Computed values

| compound | case | functional | result | measured |
|---|---|---|---|---|
| tetragonal silver indium sulfide | - | DFT (PBE) | average volume per atom 25.2 A^3/atom | volume 24.16 Å³/atom (diffraction) |
| wurtzite beryllium oxide | on the r2SCAN structure | CAM-B3LYP | calculated band gap 13.15 eV | band gap 10.6 eV (wurtzite) |